First-principles data

## BaHgO2 in R-3m
PBE results
unit cell dimension a: 4.192 angstrom
lattice parameter c: 19.51 angstrom
density ρ: 6.209 g cm⁻³
mean NN distance: 2.170 angstrom
shortest interatomic distance: 1.983 angstrom
expt.: a = 4.099, c = 19.355 Å (powder, diffraction)

## α-GeTe in R3m, (11-20) surface, 10.4 Å film
PBEsol results
IP: 4.71 eV

## theta-Al₂O₃(100) surface, t_film = 5.8 Å
PBE results
specific surface energy: 0.57 J/m²
expt.: Al2O3 (phase not stated): mean surface energy 0.905 J/m² (polycrystal)

## monoclinic WTaSi₄(100) surface in C2/m, #12, t_film = 4.0 Å
PBE results
mean NN distance: 2.548 angstrom
height difference between the highest and lowest nuclei in the film: 2.508 angstrom
shortest interatomic distance: 2.508 angstrom

## cubic HfSiO₄ in F4̄3m, #216
PET-OMAD-S+D3(BJ) (machine-learned potential) results
volume per atom: 22.8 Å³/atom
expt.: HfSiO4 (I41/amd): volume 10.73 Å³/atom (diffraction)

## hexagonal RuMo in P6̄m2, #187, Ru-site Cu, 1/18 substitution
PBE results
near-Fermi-level density of states (DOS, window half-width ≈ 0.4 eV): 0.902 states/eV per atom

## Ni2GaSb in Pmn21
PBEsol results
near-Fermi-level density of states (DOS, window half-width ≈ 0.2 eV): 0.312 states/eV per atom

## K2BiAsSnS6 in P3
LDA results
static dielectric constant κ: 19.0

## orthorhombic GaAlIn₆Te₈ in Amm2, #38
PBE0 results
calculated electronic band gap: 1.29 eV

## trigonal SnHgSe₃ in P3m1, #156, two-dimensional structure, 1-layer
PBEsol+D3 results
near-Fermi-level density of states (DOS, window half-width ≈ 0.2 eV): 0.364 states/eV per atom

## hexagonal Na₃Sb
MS2 results
volume per atom: 28.5 Å³/atom
expt.: volume 29.48 Å³/atom (diffraction)

## rhombohedral HgCd₂Be₂Te₅ in R3m, #160
LDA results
effective mass of electrons: 0.07 m0

## rhombohedral Fe₃Bi₃S₈ in R3̄m, #166
PW91 results
near-Fermi-level density of states (DOS, window half-width ≈ 0.4 eV): 0.703 states/eV per atom
DOS spin polarization near EF: -56.13 %
maximum site-projected spin moment: 3.395 μB

## NaCl-type SrS(110) surface, t_film = 16.9 Å
SCAN results
remark: doubtful: it includes the strain energy of another functional's geometry
specific surface energy: 0.94 J/m²

## Ni
RPBE results
near-Fermi-level density of states (DOS, window half-width ≈ 0.4 eV): 1.563 states/eV per atom
DOS spin polarization near EF: -72.96 %
maximum site-projected spin moment: 0.704 μB
expt.: ordered moment 0.6 μB (for Ni, reduced to saturation at 0 K)

## BN, two-dimensional structure
PBE results
EA: 1.14 eV

## cubic HgPt₃(111) surface in Pm3̄m, #221, t_film = 4.6 Å
PBEsol results
specific surface energy: 1.36 J/m²

## tetragonal NiPtCo in I4mm, #107
PBEsol results
unit cell dimension a: 2.623 angstrom
lattice parameter c: 10.57 angstrom
density ρ: 14.29 g cm⁻³
mean NN distance: 2.494 angstrom
shortest interatomic distance: 2.440 angstrom

## 4H-CdI₂ in P6₃mc, #186
LDA results
volume per atom: 33.4 Å³/atom
expt.: CdI2 (P3m1): volume 35.45 Å³/atom (diffraction)

## orthorhombic Ni₂Co₃Y in Cmmm, #65
MACE-MPA-0 (machine-learned potential) results
formation energy: -0.15 eV per atom

## Ta2PdS6 in C2/m, sheet, 2 layers
LDA results
work function Φ: 5.68 eV

## SnGeSb4Te8 in P2/m, sheet, 2 layers
HSE06@PBE results
EA: 4.07 eV

## tetragonal PbSnSi₂Ge₄ in I4̄, #82
r2SCAN results
density ρ: 5.543 g cm⁻³
mean NN distance: 2.477 angstrom
unit cell dimension a: 5.883 angstrom
lattice parameter c: 11.64 angstrom
mean interatomic distance between tin and its 4 nearest neighbouring atoms: 2.650 angstrom
mean interatomic distance between lead and its 4 nearest neighbouring atoms: 2.706 angstrom

## Ti₂Cl₃Br₃, Ti-site Sn in a sheet, 1/8 substitution
RPBE results
remark: doubtful
work function Φ: 5.05 eV